Simulation summary

Crystal	Space group	Case	Method	Remark	Calculated bandgap energy [eV]	experimental value
Cu2InGaTe4	I-4	-	WC	-	0.17	Cu2InGaTe4 (alloy, I-42d): band gap = 1.27 eV (film, optical absorption)
CdAl3N	No. 221	same cell size and shape as CdSc3N	PBEsol+SOC	-	0.00	-
MgY2ScN	No. 123	-	WC	-	0.00	-
Y2InCu3O6	No. 12	-	DFT (LDA)	-	1.89	-
MgPb3Sn2Te6	No. 12	at a pressure of 4 GPa	DFT (LDA)	-	0.26	-
In2GaP2As	No. 119	biaxially strained by +3% in the (001) plane	r²SCAN50	-	3.01	-
In3AlSb2As2	No. 160	biaxially strained by -1.2% in the (0001) plane	DFT-HSE06	-	0.00	-
Ti2MoNi	Fm-3m	-	DFT-HSE06	-	0.00	-
hexagonal La2O3	No. 164	+3.6% [1-100]/[0001] shear strain	DFT (LDA)	-	3.70	unstrained La2O3 (P-3m1): band gap = 6.0 eV (approximate)
MgCd7SSe7	No. 156	biaxially strained by -1% in the (0001) plane	DD-PBE0	-	1.78	-
K4H3F	No. 139	at a pressure of 3 GPa	DFT-HSE06	-	4.82	-
Rb2PdCuF6	Fm-3m	-	DFT-PBEsol	-	0.00	-
Ba3HfZr2O9	No. 164	+3.38% [0001]/[11-20] shear strain	DFT-HSE06	-	4.72	-
half-Heusler ScPtSb	No. 216	-	sX-LDA	-	0.43	-
AsNS2F6	No. 12	at a pressure of 0.5 GPa	r²SCAN+rVV10	-	2.57	-
Co4SiGe	Imma	-	PBEsol+DMFT	-	0.00	-
baddeleyite-type NbNO	P21/c	+0.5% biaxial strain in the (010) plane	r²SCAN+D3(BJ)	-	2.03	NbNO (P21/c): optical gap = 2.1 eV (at an unstated temperature, on a film)
HfSSe	No. 156	under biaxial strain of +2% in the (0001) plane, other dimensions fixed	HSE06+D3(BJ)	-	1.21	-
Y3ScO6	No. 148	+2% uniaxial deformation along [11-20]	HISS	-	7.00	-
Na2ZnSnS4	No. 121	-	vdW-DF3-opt2	-	1.20	Na2ZnSnS4 (tetragonal, I-4): band gap = 3.1 eV
Al4AsBi3	Pmm2	on the lattice of Al4AsSb3	HISS	-	1.02	-
NbRhZn	No. 107	-	DFT-PBEsol	-	0.00	-
MnCr2Se4	P-1	-	PBEsol+SOC	doubtful: the gap is so narrow that the bands may be crossed or inverted	0.07	-
MgRh5	No. 155	at a pressure of 12 GPa	DFT-PBEsol	-	0.00	-
LiHfIrGe	No. 216	-	MS2	-	1.24	-
La2S3	P-3m1	-	rSCAN	-	2.62	La2S3 (phase not stated): band gap = 2.7 eV
AgInTe2O8	No. 12	same cell size and shape as AgInSe2O8	optB86b-vdW	-	0.22	-
Ta3TiCN3	P4mm	-	PBEsol+DMFT	-	0.00	-
Hf2ZrVN4	No. 47	-	PBEsol+SOC	-	0.00	-
La2CuAu	No. 38	same cell size and shape as La2PtAu	DFT-HSE06	-	0.00	-
ferruccite (NaBF4)	Cmcm	at 3 GPa	DFT-PBEsol	-	8.34	-
AuAg	No. 59	-	r²SCAN+SOC	-	0.00	-